DFT results

ZnIr2Hf [#225] by r2SCAN meta-GGA => volume 15.4 A^3/atom
AlInMgTe4 [#82] by r2SCAN+rVV10 => volume 33.5 A^3/atom
Dy5Ge3C [#193] by r2SCAN meta-GGA => volume 22.3 A^3/atom
Ni28Si42N [#1], no spin by r2SCAN meta-GGA => volume 12.8 A^3/atom
sodium cobalt pyrophosphate [#113] by r2SCAN+U => volume 12.7 A^3/atom
Sn2Ca3O7 [#36] by HSE06 hybrid DFT => volume 13.0 A^3/atom
Ca2Sr2BaF10 [#166] by r2SCAN meta-GGA => volume 15.8 A^3/atom
wurtz-stannite CdCu2SiS4 by r2SCAN meta-GGA => volume 19.1 A^3/atom [expt.: volume 19.24 Å³/atom (diffraction)]